Calculated properties

* Al₂BaGa₂ (space group C2/m, no. 12): r2SCAN+rVV10 (remark: doubtful: it includes the strain energy of another functional's geometry) enthalpy of formation -0.38 eV per atom
* InLaN₃Sc (space group Imm2, no. 44): GGA-PBE enthalpy of formation -0.90 eV per atom
* SnWO5 (space group I4mm): DFT-LDA (remark: doubtful: it includes the strain energy of another functional's geometry) enthalpy of formation -1.92 eV per atom
* N₃Nb₂Ta (space group Amm2, no. 38): r2SCAN+rVV10 (remark: doubtful: it includes the strain energy of another functional's geometry) enthalpy of formation -1.45 eV per atom
* Al₄LiNa₃O₈ (space group C2, no. 5): r²SCAN (remark: doubtful: it includes the strain energy of another functional's geometry) enthalpy of formation -2.89 eV per atom
* MoN₂V (space group P6̄m2, no. 187): GGA-PBEsol enthalpy of formation -0.82 eV per atom
* TaWS4 (space group P-6m2): optB88-vdW enthalpy of formation -1.16 eV per atom
* AsPS₈Y₂ (space group I4̄m2, no. 119): vdW-DF-cx enthalpy of formation -1.00 eV per atom
* ordered Hf₀.₅Zr₀.₅N (space group C2/m, no. 12): GGA-PBEsol enthalpy of formation -1.97 eV per atom
* ordered Sc₀.₅Ga₀.₅N (space group P4/mmm, no. 123): GGA-PBEsol enthalpy of formation -1.28 eV per atom
* GeN₄SiSn (space group Pm, no. 6): PET-OMat-S+D3(BJ) (machine-learned potential) enthalpy of formation -0.32 eV per atom
* Bi₂LaO₆Ti (space group P3m1, no. 156): r2SCAN+rVV10 (remark: doubtful: it includes the strain energy of another functional's geometry) enthalpy of formation -2.24 eV per atom
* Hg6SSe3Te2 (space group P3m1): PBEsol+D3(BJ) (remark: doubtful: it includes the strain energy of another functional's geometry) enthalpy of formation -0.11 eV per atom
* Gd2Au2GaBi (space group P-6m2): r²SCAN (remark: doubtful: it includes the strain energy of another functional's geometry) enthalpy of formation -0.68 eV per atom
* cubic perovskite BaH₃Li: r²SCAN enthalpy of formation -0.63 eV per atom
* HfO₉Sr₃Ti₂ (space group P3̄m1, no. 164): optB86b-vdW (remark: doubtful: it includes the strain energy of another functional's geometry) enthalpy of formation -3.47 eV per atom
* BaF₄Mg (space group R3̄m, no. 166): PET-MAD-S 1.6 (machine-learned potential) enthalpy of formation -3.80 eV per atom
* Ti4NbN5 (space group R-3m): revPBE (remark: doubtful: it includes the strain energy of another functional's geometry) enthalpy of formation -1.65 eV per atom
* Ag₂Cu₃NiSn₂ (space group Pm, no. 6): MACE-MPA-0 (machine-learned potential) enthalpy of formation 0.04 eV per atom
* SSeTlY (space group R3m, no. 160): MACE-MPA-0 (machine-learned potential) enthalpy of formation -1.45 eV per atom
* AuCdPb₈ (space group C222, no. 21): MACE-MPA-0 (machine-learned potential) enthalpy of formation 0.03 eV per atom
* CuRh (space group P6̄m2, no. 187): GGA-PBE enthalpy of formation 0.08 eV per atom
* Cd₂MgS₂Se (space group P3m1, no. 156): SevenNet-0 (machine-learned potential) enthalpy of formation -0.87 eV per atom
* ordered TiGa₀.₂₅Al₀.₇₅ (space group Cmmm, no. 65): optB88-vdW (remark: doubtful: it includes the strain energy of another functional's geometry) enthalpy of formation -0.43 eV per atom
* Ge₂MgO₃ (space group P4mm, no. 99): r²SCAN (remark: doubtful: it includes the strain energy of another functional's geometry) enthalpy of formation -1.55 eV per atom
* As₂GaIn₂P (space group Imm2, no. 44): PBE+D3(BJ) (remark: doubtful: it includes the strain energy of another functional's geometry) enthalpy of formation -0.22 eV per atom
* CuMgNi₃P₁₀ (space group R3m, no. 160): GGA-PBE enthalpy of formation -0.13 eV per atom
* ordered Hf₀.₅Ti₀.₅Ge (space group Pmmn, no. 59): r²SCAN (remark: doubtful: it includes the strain energy of another functional's geometry) enthalpy of formation -0.47 eV per atom
* CdZnNI (space group R3m): r²SCAN enthalpy of formation 0.10 eV per atom
* Pb2GeSn (space group P3m1): GGA-PBE (remark: doubtful: it includes the strain energy of another functional's geometry) enthalpy of formation 0.28 eV per atom
* ordered CdS₀.₅Se₀.₅ (space group R3̄m, no. 166): GGA-PBE enthalpy of formation -0.50 eV per atom
* NiPt (space group R3̄m, no. 166): r²SCAN (remark: doubtful: it includes the strain energy of another functional's geometry) enthalpy of formation -0.12 eV per atom; vs measured: NiPt (P4/mmm): formation enthalpy = -19 kJ/mol (298 K, calorimetry)